Within at 1064 nm, r2SCAN carried to HSE06's gap by Miller's rule, Li2CaTiO4 in I-42m, no. 121 (wavelength: 1064) is found to have a largest phase-matched effective d at 1064 nm of 0.00 pm/V, a phase-matched d²/n³ at 1064 nm of 0.00 pm²/V², a powder's d at 1064 nm of 2.98 pm/V and a largest d for like polarisations at 1064 nm of 4.07 pm/V.
Within r2SCAN meta-GGA, YBiCu2S4 in Pm, no. 6 is found to have a formation energy of -0.97 eV per atom.
Ba3Al2Si2 in Immm, no. 71 was studied in DFT (PBEsol), where its resistivity at 300 K of a square wire 8 nm wide equals 56.2 μΩ cm.
Within r2SCAN meta-GGA, YbPdIn2 in Cmcm, no. 63 is found to have a magnetic moment of 0.00 μB per atom.
BaSn5 in P6/mmm, no. 191 was studied in DFT (PBEsol), where its logarithmic mean energy of the phonons that couple equals 6.9 meV, its London penetration depth without defects equals 41 nm, its coherence length without defects equals 245 nm, its spread of the superconducting gap over the Fermi surface equals 41 % and its product of λ and the phonons' mean square energy equals 61 meV².
In the lab, GeO2 (P42/mnm) shows an electronic permittivity of 4.4 (along c). Within r2SCAN meta-GGA, alpha-quartz germanium dioxide is found to have an electronic permittivity by r2SCAN of 2.95.
MgAl2Te4 in Fd-3m, no. 227 was studied in r2SCAN+rVV10, where its formation energy equals -0.61 eV per atom.
Within DFT-LDA, RbAlSi2O6 in C222_1, no. 20 is found to have a magnetic moment of 0.00 μB per atom.
Within G₀W₀@r2SCAN, barium tantalum oxynitride (BaTaO2N) in Ima2, no. 46 (start: r²SCAN) is found to have a least direct gap by G0W0 from r2SCAN of 2.52 eV and an excess of the least direct gap over the band gap by G0W0 from r2SCAN of 0.00 eV.
Within HSE06 hybrid DFT, RbSbO2 in C2/c, no. 15 is found to have a calculated least direct gap of 3.13 eV.
Within r2SCAN+rVV10, for the best-conducting or the mean polarisation, ThGeS in P4/nmm (remark: above a zero of ε1 at 1.61 eV that is too damped to count) is found to have an energy of the lowest plasmon for the best-conducting or the mean polarisation of 16.88 eV.
LiBO2 in I-42d was studied in a calculation of effective masses (r2SCAN on HSE06's structure, without spin-orbit coupling), where its mean hole mass equals 1.86 mₑ, its density-of-states mass of the electrons equals 0.54 mₑ, its electron mass in the lightest direction equals 0.47 mₑ, its electron mass in the heaviest direction equals 0.58 mₑ, its electrons' distance to the next band at their edge equals 1.03 eV and its density-of-states mass of the holes equals 4.68 mₑ.